Calculated properties

Task: estimate the PET-OMat-S+D3(BJ) (machine-learned potential) result for the Li<sub>Bi</sub> defect (site 1 of 2) in rhombohedral BaBiO<sub>3</sub> (R-3, no. 148) (1-in-6 replacement).
Answer: substitution energy 0.5 eV

Q: What does vdW-DF3-opt2 give for the Hg<sub>Zn</sub> defect (site 3 of 3) in Cd<sub>3</sub>Zn<sub>3</sub>S<sub>4</sub>Te<sub>2</sub> (P3m1, no. 156) (1-in-12 replacement)?
A: The computed gap between filled and empty levels is 0.022 eV.

Task: estimate the SevenNet-l3i5+D3(BJ) (machine-learned potential) result for InRhO3 (Pnma).
Answer: formation energy -1.1 eV per atom

Task: estimate the HSE06 result for a (110) film of AuAg4 (about 9 Å thick ({210} on the underlying cubic axes)).
Answer: work function 4.1 eV

Q: What does HSE06 give for SrY<sub>2</sub>F<sub>8</sub> (C2, no. 5)?
A: The volume is 13 Å³ per atom.

Q: What does PET-OMAD-S (machine-learned potential) give for a (11-20)-oriented TlCdInBr<sub>6</sub> surface (P312, no. 149) (t<sub>film</sub> = 3.5 Å)?
A: The surface energy is 0.1 J/m².

Task: estimate the HSE06 result for CuGaSeTe (I212121).
Answer: shear modulus (Hill average) 28.74 GPa, Young's modulus (Hill average) 73.88 GPa, Poisson's ratio (Hill average) 0.285, longitudinal speed of sound in a polycrystal 4.105 km/s, transverse speed of sound in a polycrystal 2.250 km/s and elastic Debye temperature 255.9 K

Q: What does HSE06 give for the (110) surface of PtIn5 (I4/mcm) (10.5 Å film)?
A: The work function is 4.0 eV.

Q: What does r²SCAN+D3(BJ) give for ZnSe (C2)?
A: The volume is 20 Å³ per atom.
Experiment gives ZnSe (F-43m) a volume of 22.55 Å³/atom (diffraction).

Task: estimate the LDA result for O substituting for N (site 5 of 8) in Hf3Zr2V3N8 (R3m) (12.5% O).
Answer: density of states within about 0.4 eV of the Fermi level 0.516 states/eV per atom, spin polarisation near the Fermi level 0.44 %, net spin moment of the cell 0.418 μB and largest spin moment on one atom 0.448 μB

Task: estimate the r²SCAN+D4 result for As substituting for Se (site 1 of 2) in Hg4SSe3 (Pmm2) (1 in 12).
Answer: substitution energy 1.2 eV

Q: What does MS-PBEl give for the neutral Sb<sub>Sc</sub> defect (site 2 of 2) in Sc<sub>4</sub>C<sub>2</sub>SbTe (P-6m2, no. 187) (32-site supercell, all Δμ = 0 relative to the elemental phases) (remark: doubtful: it includes the strain energy of another functional's geometry)?
A: The formation energy is 3.4 eV.